{"formula": "LiAg2NbSe2S2", "sg": "P2", "xc": "DFT (PBEsol)", "G_VRH [GPa]": 9.74, "modulus of elasticity (Hill average) [GPa]": 25.08, "highest zone-center phonon frequency of the computed cell [cm^-1]": 431.4, "enthalpy of mixing ΔH_mix from the P-42m end members LiAg2NbSe4 and LiAg2NbS4 [meV atom⁻¹]": -2.788, "polycrystalline Poisson's ratio ν (Hill average)": 0.288, "aggregate compressional wave velocity V_P [km s⁻¹]": 2.826}
{"formula": "Ba1 Ge2 Pd1 Si1", "sg": "I4mm", "case": "(100) plane strained biaxially by +2%", "xc": "DFT (LDA)", "volume per atom [A^3/atom]": 20.5}
{"formula": "Ba1 Pt1 Se1", "sg": "P63/mmc", "xc": "PET-OMAD-S (machine-learned potential)", "ΔH_f [eV per atom]": -1.14}
{"formula": "silicon(IV) oxide", "sg": "Ibam", "xc": "hybrid DFT (HSE06)", "length of lattice vector a [angstrom]": 5.017, "cell length b [angstrom]": 10.91, "lattice parameter c [angstrom]": 8.952, "mass density [g/cm³]": 2.443, "average distance from each atom to its closest neighbor [angstrom]": 1.609, "experimental value": "SiO2 (amorphous, fused quartz glass): density 2.2 g/cm³ (293 K)"}
{"formula": "Ni2 Sc1 Zr1", "sg": "Fm-3m", "xc": "hybrid DFT (HSE06)", "near-Fermi-level density of states (DOS, window half-width ≈ 0.2 eV) [states/eV per atom]": 0.651, "avg. Fermi velocity v_F [10⁵ m/s]": 5.029}
{"formula": "Br1 Cl3 Cs1 Mg1 Rb1", "sg": "I4mm", "case": "(001) plane strained biaxially by +1%", "xc": "PET-OMAD-S (machine-learned potential)", "remark": "without LO-TO splitting", "highest Γ-point phonon frequency [cm^-1]": 270}
{"formula": "Hg2 Se3 Te3 Zn4", "sg": "P3m1", "xc": "DFT (r2SCAN)", "remark": "without LO-TO splitting", "highest Γ-point phonon frequency [cm^-1]": 222}
{"formula": "Cu2 In2 Se5 Zn1", "sg": "Cm", "case": "with the lattice vectors of Cu2CdIn2Se5", "xc": "MACE-MPA-0+D3(BJ) (machine-learned potential)", "min. optical phonon freq. at Γ (imag. as negative) [cm^-1]": 37.49}
{"formula": "Al2 In3 Sb6 Sc1", "sg": "Pmm2", "xc": "SevenNet-0 (machine-learned potential)", "remark": "without LO-TO splitting", "highest Γ-point phonon frequency [cm^-1]": 276}
{"formula": "indium monophosphide", "sg": "P-6m2", "xc": "DFT (r2SCAN)", "mass density [g/cm³]": 5.610, "average distance from each atom to its closest neighbor [angstrom]": 2.789, "length of lattice vector a [angstrom]": 3.822, "lattice parameter c [angstrom]": 3.412, "shortest In–X distance (X any atom) [angstrom]": 2.789, "experimental value": "InP (F-43m): density 4.78 g/cm³ (single crystal, 298 K)"}
{"formula": "Ge1 In1 Na1 O4", "sg": "I-4", "xc": "hybrid DFT (HSE06)", "theoretical band gap E_g [eV]": 4.35}
{"formula": "C1 N2 Nb1 W2", "sg": "Cm", "xc": "hybrid DFT (HSE06)", "ΔH_f [eV per atom]": -0.56}
{"formula": "N4 Nb1 Ti2 Zr1", "sg": "Pmm2", "xc": "DFT (PBEsol)", "near-Fermi-level density of states (DOS, window half-width ≈ 0.2 eV) [states/eV per atom]": 0.442, "G_VRH [GPa]": 150.5, "modulus of elasticity (Hill average) [GPa]": 385.4, "polycrystalline Poisson's ratio ν (Hill average)": 0.281, "aggregate compressional wave velocity V_P [km s⁻¹]": 8.507, "speed of sound (shear waves, polycrystal) [km s⁻¹]": 4.697}
{"formula": "Al1 Ni6 Zr1", "sg": "P4/mmm", "xc": "DFT (r2SCAN)", "volume per atom [A^3/atom]": 11.9}
{"formula": "Ca4Zn4S5Se3", "sg": "P3m1", "xc": "PET-MAD-S 1.6 (machine-learned potential)", "volume per atom [A^3/atom]": 26.2}
{"formula": "Mg3HgO4", "sg": "P-43m", "xc": "DFT (PBEsol)", "elastic modulus C44 [GPa]": 52.53, "polycrystalline Poisson's ratio ν (Hill average)": 0.365, "aggregate compressional wave velocity V_P [km s⁻¹]": 5.421, "speed of sound (shear waves, polycrystal) [km s⁻¹]": 2.498, "θ_D^el [K]": 355.1}
{"formula": "Ga3 In1 N4", "sg": "Pmm2", "xc": "BEEF-vdW", "theoretical band gap E_g [eV]": 0.75, "experimental value": "In0.25Ga0.75N (alloy, wurtzite, P63mc): band gap 2.71 eV (film, spectroscopic ellipsometry)"}
{"formula": "Ag4 Br2 Cl1 I1", "sg": "I-4", "xc": "DFT (LDA)", "ΔH_f [eV per atom]": -0.43}
{"formula": "K1 Na1 O6 Zr2", "sg": "Cm", "xc": "r²SCAN+D3(BJ)", "remark": "doubtful: the cell and its end members may not have kept one structure", "enthalpy of mixing ΔH_mix from the C2/m end members KZrO3 and NaZrO3 [meV atom⁻¹]": 7.885}
{"formula": "Pt1 Ta4", "sg": "C2/m", "xc": "PET-OMat-S (machine-learned potential)", "ΔH_f [eV per atom]": -0.21}
{"formula": "Cu2 Ta3", "sg": "P-3m1", "xc": "MACE-MPA-0 (machine-learned potential)", "remark": "without LO-TO splitting", "highest Γ-point phonon frequency [cm^-1]": 190}
{"formula": "Sc2WB6", "sg": "P6/mmm", "xc": "DFT (LDA)", "ΔH_f [eV per atom]": -0.88}
{"formula": "Au2 In2 Sn1", "sg": "P-3m1", "xc": "DFT (PBEsol)", "remark": "doubtful", "near-Fermi-level density of states (DOS, window half-width ≈ 0.2 eV) [states/eV per atom]": 0.362}
{"formula": "calcium chloride iodide", "sg": "C2/m", "xc": "vdW-DF3-opt1", "remark": "doubtful", "hole effective mass m_h* harmonically averaged over directions [m_e]": 0.967}